Simulation summary

(010) Pd$_{5}$Se surface (space group C2/m, monoclinic), slab thickness = 6.5 Å
functional: SevenNet-0 (machine-learned potential)
surface energy: 0.84 J/m2

U$_{2}$BiN$_{2}$ (space group I4/mmm, tetragonal)
functional: PET-OMat-S (machine-learned potential)
volume: 19.2 Å³/atom
expt.: volume = 19.37 Å³/atom (diffraction)

(110) Cd$_{2}$SSe surface (space group I4$_{1}$/amd, tetragonal), slab thickness = 7.8 Å
functional: r²SCAN+SOC
ionization energy: 5.31 eV

Ca$_{2}$CdO$_{3}$ (space group Immm, orthorhombic)
functional: PBEsol
transverse speed of sound in a polycrystal: 3.631 km/s
elastic Debye temperature: 508.3 K

(001) Cr$_{4}$AlTe$_{8}$ surface (space group F$\bar{4}$3m, cubic), slab thickness = 16.6 Å
functional: PBEsol+DMFT
largest lasting moment of a d shell in the paramagnet: 3.446 μB
largest instantaneous moment of a d shell: 3.663 μB

Be$_{4}$SeTe$_{3}$ (space group P$\bar{4}$m2, tetragonal)
functional: r2SCAN
lattice constant a: 3.920 Å
lattice constant c: 11.05 Å

Cd$_{5}$SeTe$_{4}$ (space group I$\bar{4}$m2, tetragonal), phosphorus substituting for tellurium (P$_{Te}$) (site 2 of 2), 1-in-12 replacement
functional: HSE06
remark: doubtful: the k-mesh, or the interpolation on it, may be too coarse
calculated widest gap near the Fermi level: 1.337 eV
expt.: undoped Cd5SeTe4 (alloy, F-43m): band gap = 1.43 eV (photoluminescence)

AgCuZnSiTe4 (space group I-4), B substituting for Si, 1 in 4
functional: SG4
calculated widest gap near the Fermi level: 0.219 eV
calculated gap between filled and empty levels: 0.000 eV

CaIrPtSi$_{2}$ (space group P4/nmm, tetragonal), neutral silicon self-interstitial (Si$_{i}$), 30 atoms/cell
functional: PBEsol
density of states within about 0.4 eV of the Fermi level: 0.317 states/eV per atom

(0001) Ta$_{3}$Mo$_{4}$ surface (space group R$\bar{3}$m, rhombohedral), slab thickness = 13.0 Å
functional: r2SCAN
work function: 3.91 eV

Mg$_{2}$Hg$_{3}$Te$_{5}$ (space group F222, orthorhombic)
functional: mTASK
calculated band gap: 1.17 eV

TiVO$_{4}$ (space group C2/m, monoclinic)
functional: HSE06
lattice constant a: 12.15 Å
lattice constant b: 3.722 Å
lattice constant c: 6.426 Å
density: 3.889 g/cm³
mean distance to the nearest neighbour: 1.806 Å
β of the conventional cell: 106.9 °

In$_{3}$Ga$_{3}$WO$_{12}$ (space group R3, rhombohedral), neutral gallium vacancy (V$_{Ga}$), 38 atoms/cell
functional: PBEsol
net spin moment of the cell: 3 μB
largest spin moment on one atom: 0.671 μB

(11$\bar{2}$0) GdAl$_{2}$Si$_{2}$ surface (space group P$\bar{3}$m1, trigonal), slab thickness = 8.3 Å
functional: HSE06
remark: doubtful: it includes the strain energy of another functional's geometry
surface energy: 1.18 J/m2

HfZrVS$_{6}$, indium substituting for vanadium (In$_{V}$) in a sheet, 1-in-4 replacement
functional: r2SCAN
work function: 6.49 eV

In$_{3}$Te$_{4}$ (space group C2/m, monoclinic)
functional: optB88-vdW
density of states within about 0.4 eV of the Fermi level: 0.231 states/eV per atom